Computed values

Calculations on Cd3Sn (#123) (in the unit cell of In3Sn) with HISS (remark: doubtful) yield a density of states within about 0.2 eV of the Fermi energy of 0.484 states/eV per atom and a mean carrier speed at the Fermi energy of 10.85 10⁵ m/s. Calculations on SrCaAg2Ni2Si4 (#21) with DFT-PBEsol yield an incompressibility of 101 GPa. Calculations on Mo3SnS7Te (#156) with HSE06+D3(BJ) yield a formation enthalpy of -0.69 eV atom⁻¹. Calculations on Ag2MgSnS3Se (#8) with evGW0@r2SCAN yield a calculated lowest direct bandgap of 1.641 eV. With DFT-PBEsol, we obtain for MgSbSeSI (#12) a mean electronic dielectric constant ε∞ of 9.570 and a mean long-wavelength refractive index of 3.094. Calculations on barium disulfide (#71) (+2.4% equibiaxial strain in (010)) with hybrid DFT (HSE06) yield a lattice parameter along the a axis of 5.520 angstrom, a b-axis length of 5.514 angstrom, a unit-cell parameter c of 6.191 angstrom, a mass density of 3.550 g/cc, a ⟨dNN⟩ of 2.475 angstrom and a distance from sulfur to the closest atom in its first coordination shell of 2.089 angstrom. Experimentally, unstrained BaS2 (YbS2 type, C2/c) has a density of 3.84 g/cm³ (single crystal, X-ray density, X-ray diffraction). Calculations on Pt7Pd (Fm-3m) with WC yield a formation enthalpy of -0.01 eV atom⁻¹. Calculations on α-TiPt (shear strain of +2.25% between the [100] and [010] directions) with BEEF-vdW (remark: without LO-TO splitting) yield a highest optical phonon frequency at Γ of 243 cm⁻¹. With hybrid DFT (HSE06), we obtain for zircon-type hafnium silicate a volume per atom of 10.7 Å^3/atom. Experiment gives it a volume of 10.73 Å³/atom (diffraction). Calculations on Ta2V3CN4 (#156) with DFT-PBEsol yield an incompressibility of 340 GPa. Calculations on ZnTe (F-43m) with rVV10 yield a calculated band gap of 1.01 eV. Experimentally, it has a band gap of 2.26 eV (bulk). With DFT (r2SCAN), we obtain for VCu2 (#71) an incompressibility of 183 GPa.